Computed values

FeSn4 in P4/mcc, +0.5% biaxial strain in the (001) plane; PBEsol+DMFT; calculated electronic band gap: 0.00 eV
Co$_2$Al$_3$Ru in P3m1, No. 156; DFT-LDA; calculated electronic band gap: 0.00 eV
SnSe in Cmcm, on the lattice of PbSe; r2SCAN+rVV10; calculated electronic band gap: 0.69 eV; vs measured: unstrained SnSe (orthorhombic alpha-SnSe, Pnma): band gap 0.96 eV (single crystal, 300 K)
Nb$_2$PdS$_6$ in C2/m, No. 12, -2% strain applied along the [010] axis; HSE06+D3(BJ); calculated electronic band gap: 0.00 eV
Cu$_3$Ni$_6$Ru$_4$Co$_2$ in C2/m, No. 12, -1.5% strain applied along the [010] axis; r2SCAN meta-GGA; calculated electronic band gap: 0.00 eV
RhCdF$_6$ in R-3, No. 148; PBEsol+DMFT; calculated electronic band gap: 0.82 eV
Ru$_5$Ta$_4$ in I4/mmm, No. 139; DFT-LDA; calculated electronic band gap: 0.00 eV
silicon diselenide (SiSe$_2$) in Ibam, No. 72, +0.75% strain applied along the [100] axis; SCAN0; calculated electronic band gap: 3.81 eV; vs measured: unstrained SiSe2 (phase not stated): band gap 2.4 eV
NbHfSe$_4$ in P-3m1, No. 164; HSE06 hybrid DFT; calculated electronic band gap: 0.00 eV
TiWPb$_2$O$_6$ in C2/m, No. 12; PBEsol+DMFT; calculated electronic band gap: 0.00 eV
Mg$_2$Sn$_2$PbTe$_5$ in I4mm, No. 107, +3% strain applied along the [110] axis; DFT-LDA; calculated electronic band gap: 0.34 eV
InSbSSe$_2$ in P3m1, No. 156, +1% [11-20] uniaxial strain, lateral dimensions fixed; M05-2X; calculated electronic band gap: 2.80 eV
Ta$_2$Mg$_2$O$_7$ in Fd-3m, No. 227; DD-RSH-CAM; calculated electronic band gap: 5.17 eV
Ga$_2$Au$_2$Pd$_3$ in C2/m, No. 12, -3% strain applied along the [001] axis; AM05; calculated electronic band gap: 0.00 eV
beta-O in R-3m; SCAN+rVV10 (remark: doubtful: the cells may be in different spin or electronic states, so their differences needn't come from the stated change); calculated electronic band gap: 2.58 eV
Fe$_3$W in P4/mmm, No. 123; DFT-LDA; calculated electronic band gap: 0.00 eV